Simulation summary

When a (100)-oriented tetragonal zirconium selenide Zr<sub>3</sub>Se surface [I-4] (11.0 Å thin film) is calculated with HSE06 (remark: doubtful: it includes the strain energy of another functional's geometry), the E<sub>surf</sub> is 1.7 J/m2.
When monoclinic Ba<sub>2</sub>SiSe<sub>5</sub> [Cm] is calculated with r2SCAN50, the calculated VBM–CBM gap is 4.1 eV.
We ran PBEsol on tetragonal AlCo<sub>4</sub>Si<sub>3</sub>Ge<sub>4</sub> [I-42m] and found that its DOS within ~0.4 eV of E<sub>F</sub> is 0.537 states/eV per atom and its ΔH<sub>mix</sub> relative to CoSiGe (P4/nmm) and CoAlGe (P4/nmm) is -3.957 meV atom⁻¹.
When Mn<sub>Cu</sub> in tetragonal Cu<sub>2</sub>Sr<sub>2</sub>SSeF<sub>2</sub> [P4mm] (substituted fraction x = 1/8) is calculated with r2SCAN, the total spin magnetic moment of the cell is 4.074 μ_B and the largest local spin magnetic moment μ<sub>spin</sub> is 3.651 μ_B.
As measured, bulk Ru2BaAs2 (I4/mmm) has a band gap of 0 eV (metallic, no gap). We ran PBEsol on a (101)-oriented ThCr2Si2-type Ru<sub>2</sub>BaAs<sub>2</sub> surface (3.9 Å thin film) (remark: doubtful: the gap is so narrow that the bands may be crossed or inverted) and found that its calculated VBM–CBM gap is 0.1 eV.
We ran PBEsol on monoclinic Mn-Co-Ni-Pt compound MnCo<sub>2</sub>Ni<sub>2</sub>Pt<sub>3</sub> [Cm] and found that its calculated VBM–CBM gap is 0.0 eV.
When hexagonal nickel palladium silicide NiPdSi [P-62m] is calculated with HSEsol, the volume is 12 Å³ per atom.
When the (10-11) surface of UB2 [P6/mmm] (11.0 Å film) is calculated with r2SCAN, the E<sub>surf</sub> is 2.7 J/m2.
When Ga4SbAs3 [Cm] is calculated with r2SCAN, the average nearest-neighbor distance around As (CN = 4) is 2.480 Å and the average nearest-neighbor distance around Sb (CN = 4) is 2.589 Å.
When a (010)-oriented monoclinic Ti-Al compound TiAl<sub>5</sub> surface [C2/m] (17.1 Å thin film) is calculated with rev-vdW-DF2, the WF is 4.1 eV.
When Pd<sub>Pt</sub> in tetragonal Pt-In compound PtIn<sub>6</sub> [P4/mmm] (substituted fraction x = 1/4) is calculated with HSE06, the ΔE<sub>sub</sub> is 0.1 eV.
We ran HSE06 on neutral v<sub>Mo</sub> in tetragonal Nb-W-Mo compound NbW<sub>6</sub>Mo [P4/mmm] (32 atoms/cell) and found that its DOS within ~0.4 eV of E<sub>F</sub> is 0.406 states/eV per atom.